Simulation summary

We ran RPBE on B2 NiAl in Pm$\bar{3}$m and found that its formation energy from the elements is -0.64 eV atom⁻¹. In experiments on NiAl (Pm-3m), the formation enthalpy is -120 kJ/mol, or -0.623 eV per atom (give or take 0.041, by oxide melt solution calorimetry).

When diamond-cubic Ge in Fd$\bar{3}$m is calculated with BLYP (remark: without LO-TO splitting), the highest optical phonon frequency at Γ is 248 cm-1. Measurements on Ge (Fd-3m) find a highest zone-centre phonon of 300.5 cm⁻¹ (diamond cubic, 300 K, micro-Raman spectroscopy).

When Cu$_{2}$ZnSiS$_{4}$ in Pmn2$_{1}$ is calculated with r2SCAN0, the formation energy from the elements is -0.80 eV atom⁻¹.

We ran revPBE+D3 on CsInTe$_{2}$ in C2/c (remark: it relaxed far from the starting structure) and found that its computed bandgap energy is 1.53 eV. In the lab, CsInTe2 (I4/mcm) shows a band gap of 2.16 eV.